With DFT-PBE, we obtain for CsCl-type MnHg a density of 11.71 g/cm³, a mean distance to the nearest neighbour of 2.866 Å, a lattice constant a of 3.309 Å and a mean distance from the Hg site to its 8 nearest neighbours of 2.866 Å. Measurements on it find a = 3.314 Å (CsCl type, powder, 291 K, X-ray diffraction).

Calculations on tantalum tungsten oxide (TaWO4) (Cmmm) with WC yield a density of states within about 0.2 eV of the Fermi level of 0.443 states/eV per atom.

With DFT-PBE, we obtain for zirconium vanadium carbide (ZrVC2) (C2/m) a density of states within about 0.2 eV of the Fermi level of 0.455 states/eV per atom.

With DFT-PBE, we obtain for MoAg intermetallic (Cmmm) ([010], [100] shear strain component = +1.5%) a calculated band gap of 0.00 eV.

With DFT-PBEsol, we obtain for ZnCd2S2Se (P3m1) a calculated band gap of 1.03 eV.

Calculations on ZrTiN2O (Cc) (-3% biaxial strain in the (001) plane) with DFT-PBE yield a lattice constant a of 8.816 Å, a lattice constant b of 5.253 Å, a lattice constant c of 5.831 Å, a density of 5.312 g/cm³, a mean distance to the nearest neighbour of 1.935 Å and a shortest distance from O to its first shell of neighbours of 1.961 Å.

Calculations on gallium(III) phosphate (I-4) (in the AlPO4 lattice) with AM05 yield a calculated band gap of 4.86 eV. As measured, unstrained GaPO4 (P3121) has a band gap of 7.1 eV.

With DFT-PBEsol, we obtain for ThCu2 intermetallic (P6/mmm) an elastic Debye temperature of 236.5 K.